Computed values

## AlBNSb [Pmm2, No. 25]
LAK results
electronic density of states near the Fermi level (within about 0.2 eV): 0.219 states/eV per atom
mean carrier speed at the Fermi energy: 7.742 10⁵ m/s

## cubic rubidium hexabromostannate(IV)
PBEsol results
cell volume per atom: 33.3 A^3/atom

## lutetium trichloride (LuCl₃), two-dimensional structure
PBEsol results
electron affinity: 2.94 eV

## rubidium lithium niobium oxide RbLiNb₂O₆ [R32, No. 155]
HSE06@PBE results
theoretical Eg (direct): 3.631 eV

## Fe2GeSi [P21], at 1.5 GPa
PBE results
largest Fe–ligand distance in the first coordination shell: 2.838 Å
dilatation ΔV/V: -0.795 %

## Al3As3N8 [Pm]
PET-OMat-S (machine-learned potential) results
minimum optical phonon frequency ω_min at the Γ point (imaginary modes negative): 94.26 cm-1

## potassium tantalum niobium oxide K₂TaNbO₆ [Pm, No. 6], +4.5% uniaxial strain along [001]
PBEsol results
lattice constant a: 3.956 Å
b: 3.951 Å
unit-cell edge length c: 8.347 Å
ρ_calc: 5.703 g/cc
average nearest-neighbour interatomic distance: 2.088 Å
min. O–1NN distance: 1.856 Å

## Mo7RuN8 [P-3m1], -1.5% biaxial strain in the (0001) plane
PBEsol results
out-of-plane strain ε⊥ for the (0001) orientation: 0.876 %

## ordered Ge₀.₅Si₀.₅O₂ [P2₁, No. 4], on the lattice of SnSiO4
PBE results
remark: doubtful
hole effective mass mh* harmonically averaged over directions: 3.422 mₑ

## MoSSe [P-6m2, No. 187], +1.8% shear strain between [1-100] and [11-20]
LDA results
theoretical bandgap: 0.71 eV
experiment: MoSSe (P3m1): optical gap = 1.68 eV (film, 1 layer, photoluminescence)

## iron monoantimonide (FeSb) [Cmcm, No. 63], +1% biaxial strain in the (001) plane
RPBE results
electronic density of states near the Fermi level (within about 0.4 eV): 0.832 states/eV per atom
maximum site-projected spin moment: 1.847 Bohr magnetons

## lead hafnium titanium oxide Pb₂HfTiO₆ [P4/mmm, No. 123]
PBE results
cell volume per atom: 13.5 A^3/atom

## Al₆TeS₂Se₃, two-dimensional structure
HSE06@PBE results
remark: doubtful
electron affinity: 3.54 eV

## orthorhombic GeS [Pnma]
GW (G0W0@PBEsol) results
theoretical bandgap: 1.66 eV
experiment: band gap = 1.59 eV (single crystal, room-temperature absorption)

## CO2 [C2], -4.5% biaxial strain in the (001) plane, other dimensions held
PBEsol results
theoretical Eg (direct): 7.867 eV

## strontium magnesium iridium oxide Sr₂MgIrO₆ [Fm-3m, No. 225]
PBE results
remark: not the ground state
electronic density of states near the Fermi level (within about 0.2 eV): 0.498 states/eV per atom
degree of spin polarisation around EF: 3.45 %
maximum site-projected spin moment: 0.710 Bohr magnetons